Simulation summary

rev-vdW-DF2 run on GaTe, sheet, in-plane εxx = εyy = +0.75% finished: me* = 0.29 m0
SCAN run on zinc-blende ZnS (F-43m), -0.8% uniaxial strain along [001] finished: me* = 0.19 m0 [experimental value: unstrained ZnS (F-43m): electron mass 0.2 m_e (infrared cyclotron resonance in pulsed fields)]